DFT results

PBEsol+DMFT run on Ti6InBi [P-6m2] finished: largest lasting moment of a d shell in the paramagnet = 0.313 μB, largest instantaneous moment of a d shell = 1.704 μB, mass enhancement of the quasiparticles = 1.328
PET-OMAD-S (machine-learned potential) run on Ag3AsSe4 [P-43m], -1.6% (111) biaxial strain (remark: without LO-TO splitting) finished: highest zone-center phonon frequency = 234 cm-1
SOGGA11 run on CaRuAl2 [P4/mmm], lattice parameters set to CaRuGa2 values finished: calculated band gap = 0.0 eV
WC run on Au6InSn [Fm-3m] finished: density of states within about 0.2 eV of the Fermi level = 0.333 states/eV per atom
r2SCAN-L run on TaWGeSi3 [P4mm], -1.6% (100) biaxial strain finished: density of states within about 0.2 eV of the Fermi level = 0.227 states/eV per atom
DFT-r2SCAN run on Zr6PtAl2 [P-62m] finished: calculated band gap = 0.0 eV
HSE06+D3(BJ) run on ScVO2Br2 [Pmm2] finished: calculated band gap = 2.5 eV
DFT (LDA) run on YInS3 [Pnma] finished: formation energy = -1.5 eV/atom
DFT-HSE06 run on Ga4PNSb2 [Amm2] finished: lowest optical phonon at the zone centre (negative if imaginary) = 31.63 cm⁻¹
DFT-HSE06 run on ScRhCoCd [Imm2] finished: net magnetic moment = 0.3 μB/atom
DFT-HSE06 run on Ir6Cu3Mg2Zn [Cmm2] finished: volume = 14 Å³/atom
DFT-r2SCAN run on Na3MoO3F3 [R3], -4.5% (0001) biaxial strain finished: energy relative to the unstrained cell = 18.45 meV/atom, mean in-plane stress, positive in tension = -5.169 GPa
DFT-r2SCAN run on tantalum carbide [P-62m] finished: density of states within about 0.4 eV of the Fermi level = 0.500 states/eV per atom
DD-r2SCANH run on ordered HgBr1.5I0.5 [Cm] finished: calculated smallest direct gap = 4.103 eV
PET-OMat-S (machine-learned potential) run on Zr2Co2Cu [Immm] finished: bulk modulus = 144 GPa
DFT-HSE06 run on cobalt antimony sulfide [Pca21] finished: highest zone-centre vibration of the computed cell = 384.5 cm⁻¹
PET-MAD-S 1.6 (machine-learned potential) run on YRh4P3 [P4/mmm] finished: shear modulus (Hill average) = 87.00 GPa, Young's modulus (Hill average) = 222.9 GPa, elastic constant C11 = 278.6 GPa, elastic constant C12 = 134.7 GPa, elastic constant C13 = 105.8 GPa, elastic constant C33 = 280.3 GPa
DFT-r2SCAN run on Hf2Zr3Zn [P4/mmm] finished: volume = 22 Å³/atom
DFT-PBEsol run on La3Al [Pm-3m] finished: density of states within about 0.2 eV of the Fermi level = 1.276 states/eV per atom, Drude plasma energy (mean over directions) = 4.446 eV, resistivity times mean free path, ρλ (mean over directions) = 10.84 10⁻¹⁶ Ω m²
DFT-r2SCAN run on PbGeSi2O8 [Immm] finished: formation energy = -2.0 eV/atom
DFT-r2SCAN run on CaLuRh2 [P4/mmm] finished: Drude plasma energy (mean over directions) = 5.739 eV, Drude plasma energy (in the basal plane) = 5.838 eV, Drude plasma energy (along c) = 5.535 eV, resistivity times mean free path, ρλ (mean over directions) = 13.50 10⁻¹⁶ Ω m², resistivity times mean free path, ρλ (in the basal plane) = 13.08 10⁻¹⁶ Ω m², resistivity times mean free path, ρλ (along c) = 14.41 10⁻¹⁶ Ω m²
SevenNet-l3i5 (machine-learned potential) run on La2GaSn [Amm2] finished: bulk modulus = 46 GPa
HSE03 run on yttrium disilicide [I4/mmm] (remark: without LO-TO splitting) finished: highest zone-center phonon frequency = 519 cm-1
vdW-DF-cx run on cupric oxide [P42/mmc], +3% (100) biaxial strain finished: volume = 11 Å³/atom; vs experiment: unstrained CuO (C2/c): volume 9.85 Å³/atom (diffraction)